First-principles data

Sc3AlN4 (P4/mmm) | PET-OMat-S (machine-learned potential) | mean atomic volume: 11 Å3/atom
half-Heusler TiPtGe (No. 216), -1% biaxial strain in the (111) plane | DFT (PBE) | mean atomic volume: 18 Å3/atom
MnFePd3Ni3 (No. 115) | PET-OMat-S (machine-learned potential) | mean atomic volume: 13 Å3/atom
6H-SiC (No. 186), +1.5% uniaxial strain along [0001] | PET-OMat-S (machine-learned potential) | mean atomic volume: 11 Å3/atom [measured: unstrained SiC (6-layer polytype, P63mc): volume = 10.36 Å³/atom (diffraction)]
CdSO4 (No. 63) | DFT (PBEsol) | mean atomic volume: 13 Å3/atom [measured: CdSO4 (Pmn21): volume = 12.12 Å³/atom (diffraction)]
MoP2 (C2/m), -1.5% biaxial strain in the (001) plane | PET-OMAD-S (machine-learned potential) | mean atomic volume: 14 Å3/atom
Dy3Tb5FeAl3 (No. 186) | DFT (PBE) | mean atomic volume: 26 Å3/atom
Sn6C5Ge (No. 156) | rev-vdW-DF2 | mean atomic volume: 18 Å3/atom
In4GaSb5 (No. 160) | DFT (PBE) | mean atomic volume: 35 Å3/atom
WMo2S6 (P3m1) | GFN1-xTB (tight binding) (remark: doubtful: it relaxed to a cell whose proportions differ from the given one's by over 8%) | mean atomic volume: 17 Å3/atom
Fe3Co2Ni7 (No. 25), +1.2% biaxial strain in the (001) plane | MACE-MPA-0 (machine-learned potential) | mean atomic volume: 11 Å3/atom
Pb2HfSnO6 (No. 87) | SevenNet-l3i5 (machine-learned potential) | mean atomic volume: 14 Å3/atom
HfZr2SiO8 (P2/m) | DFT (PBEsol) | mean atomic volume: 11 Å3/atom
Nb3AsP2 (No. 8), Cm order with 50% unlike pairs | DFT (r2SCAN) | mean atomic volume: 16 Å3/atom
Ti2SiGe (No. 187) | optB88-vdW | mean atomic volume: 18 Å3/atom
Ga2PAs (P3m1) | DFT (LDA) | mean atomic volume: 21 Å3/atom